Simulation summary

zincblende cadmium(II) telluride, uniaxially strained by +0.8% along [001] by PW91 → calculated min. direct gap 0.600 eV [measured: unstrained CdTe (zinc blende, F-43m): band gap 1.5 eV]
Zn4Se3Te (P3m1) by hybrid DFT (HSE06) → calculated min. direct gap 1.526 eV
beta-trigermanium tetranitride (P63/m), uniaxially strained by +2.25% along [1-100] by B3LYP → calculated min. direct gap 3.885 eV
ceria (CeO2) (Fm-3m), +4.5% shear strain between [110] and [001] by RPBE → calculated min. direct gap 1.879 eV [measured: unstrained CeO2 (cubic fluorite, Fm-3m): smallest direct gap 3.27 eV (powder, UV-vis absorption)]
LiCO2 (P21/c) by HSE06@PBE → calculated min. direct gap 5.265 eV
GeBi2SeTe3, nanosheet by PBE0@PBE → calculated min. direct gap 2.017 eV
monoclinic InGaO3, biaxially strained by +1.6% in the (001) plane by HSE06@PBE → calculated min. direct gap 3.168 eV [measured: unstrained InGaO3 (β-Ga2O3 type, C2/m): band gap 3.3 eV (approximate)]
cadmium metastannate (C2/m), biaxially strained by -2.4% in the (100) plane by PBE0@PBE → calculated min. direct gap 2.895 eV [measured: unstrained CdSnO3 (Pnma): band gap 3.0 eV (powder)]